Computed values

At the HISS level, In3BN3P (space group #156) shows a volume of 14.4 Å³/atom. According to HSE, GaCuAu4As (space group #123) (remark: doubtful: it relaxed to a cell whose proportions differ from the given one's by over 8%) has a formation energy of 0.00 eV/atom. At the PET-OMat-S (machine-learned potential) level, AuSn (space group P-6m2) shows a volume of 25.0 Å³/atom. As measured, AuSn (P63/mmc) has a volume of 22.35 Å³/atom (diffraction). At the HSE level, AlInAg2SeS3 (space group #1) shows a calculated smallest direct gap of 2.079 eV. At the GGA-PBEsol level, AgPdNi3 (space group #15) shows a lowest optical phonon at the zone centre (negative if imaginary) of 73.73 cm⁻¹. At the r²SCAN level, MoGeO2 (space group #12) shows a formation energy of -1.28 eV/atom. According to PET-OMat-S (machine-learned potential), In4GeS3 (space group #139) has a shear modulus (Hill average) of 28.95 GPa, a Young's modulus (Hill average) of 75.20 GPa, an elastic constant C11 of 106.7 GPa, an elastic constant C12 of 36.82 GPa, an elastic constant C13 of 41.01 GPa and an elastic constant C33 of 109.9 GPa. At the MACE-MPA-0 (machine-learned potential) level, Cu2SnSb (space group R3m) shows a lowest optical phonon at the zone centre (negative if imaginary) of 74.64 cm⁻¹. According to LDA, chalcopyrite CdSnAs2 (space group I-42d) has a volume of 27.1 Å³/atom. At the HSE level, GaIn2La3 (space group #164) (uniaxially strained by +0.75% along [11-20]) shows a calculated band gap of 0.00 eV. At the HSE06+D3(BJ) level, 2H-NbS2 (space group P63/mmc) (+2.25% shear strain between [1-100] and [0001]) (remark: without LO-TO splitting) shows a highest zone-center phonon of 441 cm-1. In the lab, unstrained NbS2 (3-layer polytype, R3m) shows a highest zone-centre phonon of 450 cm⁻¹ (Raman spectroscopy). At the HSE level, YScO3 (space group Imma) (at 5 GPa) shows a calculated smallest direct gap of 5.344 eV.